Computed values

rhombohedral Cd4SnTe5 [R3m]
functional: AM05
CBM effective mass: 0.15 m_0

rhombohedral rhenium diboride (ReB2) [R-3m], (10-10) plane strained biaxially by +1.6%
functional: BEEF-vdW
atomic volume: 9.2 Å³/atom
experiment: unstrained ReB2 (P63/mmc): volume = 9.08 Å³/atom (diffraction)

tetragonal BaTiN2 [P4/nmm]
functional: HSE06
remark: without LO-TO splitting
top zone-centre optical mode: 829 cm^-1

orthorhombic Na2Ag2TiS4 [C222]
functional: PBEsol
lowest zone-centre optic mode frequency (negative when imaginary): -34.44 cm^-1
average ε∞: 5.571
directionally averaged long-wavelength refractive index: 2.360